## Ga5Al2P3Sb4 (R3m), -3% biaxial strain parallel to (0001)
DFT (r2SCAN) results
volume: 24.0 Å³ per atom

## InAuNiSn (P3m1), +1.5% biaxial strain in the (11-20) plane
DFT (PBEsol) results
density of states within about 0.2 eV of the Fermi level: 0.528 states/eV per atom
mean Fermi velocity: 7.285 10⁵ m/s
Drude plasma energy (mean over directions): 6.842 eV
resistivity times mean free path, ρλ (mean over directions): 9.049 10⁻¹⁶ Ω m²
mean in-plane stress, positive in tension: 1.826 GPa

## Sc3PtZn3Si2 (P-62m)
PET-MAD-S 1.6 (machine-learned potential) results
volume: 16.8 Å³ per atom

## Cd5ZnSe6 (P3m1)
B3LYP+SOC results
calculated smallest direct gap: 1.611 eV

## RbY2TlSe4 (P-6m2)
PET-MAD-S 1.6 (machine-learned potential) results
lowest optical phonon at the zone centre (negative if imaginary): 35.37 cm⁻¹

## 2H-silicon carbide (P6_3mc), +0.8% biaxial strain parallel to (11-20)
r2SCAN-L results
volume: 10.5 Å³ per atom
measured: unstrained SiC (P63mc): volume 10.34 Å³/atom (diffraction)

## ZrVSe2Te2 (P3m1)
r2SCAN+rVV10 results
density of states within about 0.2 eV of the Fermi level: 0.467 states/eV per atom
spin polarisation near the Fermi level: 62.44 %
largest spin moment on one atom: 1.586 μB

## MnFe2Ni3 (P2/m)
DFT (r2SCAN) results
remark: doubtful: it relaxed to a cell whose proportions differ from the given one's by over 8%
formation energy: -0.13 eV per atom